Computed values

Formula, Space group, System, Method, Result, expt.
V, Im3̄m, "ε_[111] = +2.25%, uniaxial", PBEsol+DMFT, theoretical band gap 0.00 eV, "unstrained V (Im-3m): band gap 0 eV (a metal, no gap)"
C₄H₁₂F₄O₂Se₂Sn₂, P1̄, "ε_[100] = +2.4%, uniaxial", r2SCAN+D3(BJ)-ATM, electron effective mass 1.76 m_e, -